First-principles data

With r2SCAN+rVV10, we obtain for NbI4Br [I4] an E_f of -0.57 eV per atom. With r²SCAN, we obtain for ScCrS3 [R3c] an exchange splitting of the conduction band minimum of 0.69 eV. With HSEsol, we obtain for ScHS [P4/nmm] an average volume per atom of 12.4 Å³ per atom. Calculations on Tl2PdCl4 [P4/mmm] with GGA-PBE yield an E_f of -0.88 eV per atom. With r2SCAN0, we obtain for BaCO3 [R3m] a net spin moment of 0.00 μB/atom. Calculations on NaMnF3 [Pnma] with r2SCAN+U+rVV10 yield a largest site-resolved magnetic moment of 4.23 μB, a volume magnetization μ0M of 0.00 T and a ferromagnetic stabilization energy relative to the lowest competing magnetic order of -24 meV per magnetic atom. With r2SCAN+U, we obtain for MnO2 [P-3] an E_f of -1.77 eV per atom. Experiment gives MnO2 (pyrolusite, P42/mnm) a formation enthalpy of -520 kJ/mol, or -1.796 eV/atom (298 K). With r²SCAN, we obtain for Ti2W5Ru [P4/mmm] an E_f of -0.24 eV per atom. With r2SCAN+D4, we obtain for HgHfN2 [R-3m] a net spin moment of 0.00 μB/atom. With r²SCAN, we obtain for BaBe2As2 [P-3m1] a net spin moment of 0.00 μB/atom. With r²SCAN, we obtain for spinel MnSc2Se4 a net spin moment of 0.00 μB/atom. Experimentally, MnSc2Se4 (Fd-3m) has a saturation moment per atom of 0.6786 μB (single crystal, in a saturating field, 0.5 K, pulsed-field magnetization to 23 T). Calculations on AgPbCl3 [R3c] with r2SCAN+rVV10 yield an average volume per atom of 27.1 Å³ per atom. With r2SCAN+rVV10, we obtain for Rb2Tl8S5 [P1] an E_f of -0.58 eV per atom. With a learned potential, on a structure that the potential relaxed and DFT didn't, we obtain for CsNaFePO5 [P21/m] a volume of the MLFF-optimized structure without DFT optimization of 16.86 Å³ per atom, an energy of formation ΔEf from a machine-learned interatomic potential at the geometry optimized with that potential rather than DFT of -2.278 eV per atom and a machine-learned force field energy above the hull of competing phases (MLFF-optimised geometry, not optimised by DFT) of 48 meV atom⁻¹. With r²SCAN, we obtain for Mn3Ni2PtSb3 [P3m1] a calculated density of 8.62 g cm⁻³, an energy relative to the most stable decomposition products of 10 meV atom⁻¹, a cohesive energy (E_coh) of 4.04 eV per atom and a DOS at EF of 0.29 per eV per atom. With r2SCAN linear response, Monte Carlo, we obtain for K2NiI2Br2 [I4/mmm] a linear-response Néel temperature TN of 231 K. Calculations on YCo4 [I4/mmm] with r²SCAN yield an average volume per atom of 14.8 Å³ per atom. With r²SCAN, we obtain for Gd5NiPb3 [P63/mcm] a calculated density of 9.75 g cm⁻³, an energy relative to the most stable decomposition products of 25 meV atom⁻¹, a cohesive energy (E_coh) of 4.31 eV per atom and a DOS at EF of 0.44 per eV per atom. Calculations on Cs2BiInI6 [Fm-3m] with r²SCAN yield an E_f of -1.06 eV per atom. With r²SCAN, we obtain for YbMnSi [Pnma] a net spin moment of 0.00 μB/atom. Calculations on Ni2TaGa [I4/mmm] (NM calculation) with r²SCAN yield a calculated density of 11.67 g cm⁻³, a cohesive energy (E_coh) of 5.31 eV per atom and a DOS at EF of 0.646 per eV per atom. With r²SCAN, we obtain for BeCrVO4 [Pnma] a calculated density of 4.57 g cm⁻³, an energy relative to the most stable decomposition products of 15 meV atom⁻¹ and a cohesive energy (E_coh) of 5.99 eV per atom. With r²SCAN, we obtain for Ni6Fe3Si3O16 [R3m] (remark: the magnetic order is undecided) a net spin moment of 0.57 μB/atom. With HSE, we obtain for LuAc2ScO6 [P21/m] a calculated minimum direct band gap of 6.05 eV, a calculated density of 8.75 g cm⁻³ and an energy relative to the most stable decomposition products of 12 meV atom⁻¹.